Calculated properties

| formula | symmetry | system | measured | functional | remark | result |
|---|---|---|---|---|---|---|
| rhombohedral FePt | R-3m | AFM, alternating (0001) planes | FePt (P4/mmm): net moment 1.7 μB/atom | GGA-PBEsol | - | magnetic moment 0.0 μB/atom |
| SiO2 | Pccn | +1% biaxial strain in the (100) plane | - | r²SCAN | - | first-shell Si bond distance (max.) 1.622 Å; strain perpendicular to the (100) plane -0.925 % |
| rocksalt YAs | Fm-3m | - | volume 24.21 Å³/atom (diffraction) | PET-OMAD-S (machine-learned potential) | - | atomic volume 24 Å3/atom |
| monoclinic ordered In1.5Al0.5O3 | Cm | - | - | GGA-PBE | - | enthalpy of formation -1.8 eV per atom |
| Si3C2Ge | Imm2 | - | - | GGA-PBEsol | - | cell length a 3.202 Å; length of lattice vector b 10.13 Å; length of lattice vector c 4.818 Å; D_calc 3.843 g/cm3; mean nearest-neighbor separation 1.984 Å |
| tetragonal SrCo2Ge2 | I4/mmm | fixed LaCo2Ge2 cell | - | GGA-PBEsol | - | average DOS within approximately ±0.2 eV of the Fermi level 0.565 states/eV per atom; orientationally averaged unscreened plasma frequency 3.581 eV; Drude plasma frequency for light polarized in the basal plane 3.275 eV; c-axis Drude plasma frequency 4.125 eV; bulk resistivity × MFP, directional mean 17.27 10⁻¹⁶ Ω m²; resistivity–mean free path product in the basal plane 17.94 10⁻¹⁶ Ω m² |
| 4H-SiC | - | - | SiC (3-layer polytype, F-43m): highest zone-centre phonon 795 cm⁻¹ (Raman) | Vashishta (force field) | without LO-TO splitting | highest phonon wavenumber at q = 0 (without LO–TO splitting) 1047 cm^-1 |
| γ-TeO2 | - | - | - | GGA-PBE | - | electron effective mass 0.71 m0 |